MgZrN2 (space group R-3m), (0001) plane strained biaxially by +2%
functional: HSE06
calculated E_g: 2.08 eV

CdHgZn6Te8 (space group P3m1)
functional: PET-MAD-S 1.6 (machine-learned potential)
mean atomic volume: 30.2 Å^3/atom

MgGa2S3Se (space group P1)
functional: HSE06
polycrystalline transverse sound velocity: 2.567 km/s
Debye temperature (elastic): 297.7 K

SnGe3C2 (space group P3m1)
functional: PET-MAD-S 1.6 (machine-learned potential)
mean atomic volume: 16.8 Å^3/atom

CrB-type ScSi, at 2.5 GPa
functional: PBEsol
lowest optical phonon frequency at Γ (imaginary shown as negative): 192.2 cm^-1

CdI2-type SiS2, uniaxial [11-20] strain of -1%
functional: PET-OMat-S+D3(BJ) (machine-learned potential)
remark: without LO-TO splitting
ω_max(Γ): 578 cm^-1
lab value: unstrained SiS2 (bulk chain structure of edge-sharing tetrahedra, Ibam): highest zone-centre phonon = 630 cm⁻¹ (Raman)

IrAgTe4 (space group P2/m), at 1 GPa
functional: r2SCAN
remark: without LO-TO splitting
ω_max(Γ): 186 cm^-1

Al8Sb5As3 (space group R3)
functional: r2SCAN+D4
directionally averaged hole effective mass (harmonic mean): 0.124 m_0
alloy formation enthalpy from the Pa-3 parent compounds AlAs and AlSb: 30.94 meV per atom

Sn4SSeTe2 (space group R3m), (11-20) plane strained biaxially by +3.6%
functional: r2SCAN
remark: doubtful: the cells may differ in a second way, such as a distortion that only some of them made, so their differences needn't come from the stated change
lowest optical phonon frequency at Γ (imaginary shown as negative): 24.15 cm^-1

MgPbF6 (space group R-3)
functional: QSGW
calculated lowest direct bandgap: 6.883 eV

Mg4SeTe3 (space group R3m), -0.8% biaxial strain in the (0001) plane
functional: PBEsol
lowest optical phonon frequency at Γ (imaginary shown as negative): 28.16 cm^-1
one-third of the trace of the high-frequency dielectric tensor: 5.470
direction-averaged n(0): 2.339
refractive index difference n_e − n_o: 0.003

Ta5WN6 (space group P-6)
functional: r2SCAN+SOC
ΔE_f: -1.11 eV/atom

TiCrNiAl (space group F-43m), uniaxial [001] strain of -1.2%
functional: r2SCAN
density ρ: 5.516 g/cm³
⟨d_NN⟩: 2.628 Å
shortest Ni–neighbor distance in the first coordination shell: 2.628 Å
longest Ni–neighbour distance in the first coordination sphere: 2.628 Å
avg. transverse strain ε_T: 0.480 %

SrIr2As2 (space group I4/mmm)
functional: PBEsol
mean atomic volume: 19.7 Å^3/atom

zinc-blende CdSe, (110) plane strained biaxially by -3%
functional: PET-OMat-S (machine-learned potential)
remark: without LO-TO splitting
ω_max(Γ): 166 cm^-1
lab value: unstrained CdSe (zincblende, F-43m): zone-centre TO phonon = 169 cm⁻¹ (300 K)

wurtzite GaP (space group P63mc), +3.6% biaxial strain in the (10-10) plane, other dimensions held
functional: PBEsol
strain energy per atom: 29.90 meV per atom
avg. in-plane stress (+ = tension): 6.427 GPa

AuC2N3 (space group Cmcm), (001) plane strained biaxially by +1.2%
functional: DD-RSH-CAM
remark: doubtful: the step to a band edge, which was taken from another method's bands, may not hold here
calculated E_g: 4.84 eV

MgZr2Rh (space group P4mm), at 1.5 GPa
functional: r2SCAN
lowest optical phonon frequency at Γ (imaginary shown as negative): 128.8 cm^-1

HfMo2N (space group Cmmm)
functional: PBEsol+DMFT
calculated E_g: 0.00 eV

L12 Fe3Pt
functional: HSE06
mean atomic volume: 13.5 Å^3/atom
lab value: volume = 14.49 Å³/atom (diffraction)

ZnIn2GeO6 (space group P-3m1)
functional: BEEF-vdW
remark: without LO-TO splitting
ω_max(Γ): 633 cm^-1

NaCuC2 (space group P4/mmm), +1% [100] uniaxial strain, lateral dimensions fixed
functional: MACE-MPA-0 (machine-learned potential)
strain energy per atom: 0.231 meV per atom
stress along the uniaxial loading direction (positive for tension): 0.414 GPa

BaCaCdS3 (space group Cmcm)
functional: LDA
calculated E_g: 2.12 eV

In2Ga2AsSb3 (space group Pmm2)
functional: r2SCAN
ΔE_f: -0.24 eV/atom

K2PbBi2 (space group Ibam)
functional: HSE06
ΔE_f: -0.24 eV/atom

Hf2TiTaN (space group P4/mmm)
functional: r2SCAN
lowest optical phonon frequency at Γ (imaginary shown as negative): 120.4 cm^-1

Pt2CoAl3 (space group P4/mmm), uniaxial [110] strain of +0.75%
functional: PBEsol
mean atomic volume: 13.3 Å^3/atom

KNa2As (space group Fm-3m)
functional: HSE06
remark: without LO-TO splitting
ω_max(Γ): 166 cm^-1

Rh8CuAu (space group P4/m)
functional: rMS-RPBEl
density of states within about 0.4 eV of the Fermi energy: 1.292 states/eV per atom

B3AlAsSb3 (space group P3m1)
functional: mBEEF
density of states within about 0.2 eV of the Fermi energy: 0.136 states/eV per atom

MnPt5 (space group P4/mmm)
functional: LDA
remark: not the ground state
magnetic moment per atom: 0.61 Bohr magnetons per atom

KMgBO3 (space group C2/c)
functional: PBEsol
calculated E_g: 4.29 eV